{"formula": "La2NiO4", "sg": "Fmmm", "xc": "PBE", "computed bandgap energy [eV]": 0.3, "measured": "La2NiO4 (phase not stated): optical gap = 4.0 eV"}
{"formula": "B2Co3Gd", "sg": "P6/mmm", "case": "uniaxially strained by -3% along [0001]", "xc": "PBEsol", "computed bandgap energy [eV]": 0.0}
{"formula": "Si2N2O", "sg": "Cmc21", "case": "-1% uniaxial strain along [001]", "xc": "HSE06@PBE", "computed bandgap energy [eV]": 6.6}
{"formula": "Ba2ZrTiO6", "sg": "P4/mmm", "case": "at 8 GPa", "xc": "PBEsol", "computed bandgap energy [eV]": 2.4, "measured": "Ba2ZrTiO6 (alloy, Pm-3m) at ambient pressure: band gap = 3.3 eV (diffuse reflectance)"}
{"formula": "CsCl-type BrCs", "case": "external pressure of 1 GPa", "xc": "HSE06@PBE", "computed bandgap energy [eV]": 5.7, "measured": "BrCs (CsCl type, Pm-3m) at ambient pressure: band gap = 7.3 eV (mostly low-temperature values)"}
{"formula": "InSb3Se3Te3", "sg": "Cm", "xc": "HSE03", "computed bandgap energy [eV]": 0.3}
{"formula": "Cd3SnTe4", "sg": "P4/mmm", "case": "in the unit cell of Pb3SnTe4", "xc": "r²SCAN", "computed bandgap energy [eV]": 0.0}
{"formula": "TaWS2Se2", "sg": "P3m1", "case": "at 2 GPa", "xc": "LDA", "computed bandgap energy [eV]": 0.0}
{"formula": "NbO8Sc2Ta", "sg": "P2", "xc": "PBEsol", "computed bandgap energy [eV]": 3.7}
{"formula": "ZrGe3O8", "sg": "Pm", "xc": "HSE06", "computed bandgap energy [eV]": 4.8}
{"formula": "rutile F2Ni", "case": "under biaxial strain of +2% in the (001) plane", "xc": "LDA", "remark": "doubtful", "computed bandgap energy [eV]": 0.0, "measured": "unstrained F2Ni (P42/mnm): band gap = 9.0 eV"}
{"formula": "MoS2", "case": "sheet, +1% uniaxial strain along a shortest lattice vector", "xc": "PBE0@PBE", "computed bandgap energy [eV]": 2.8}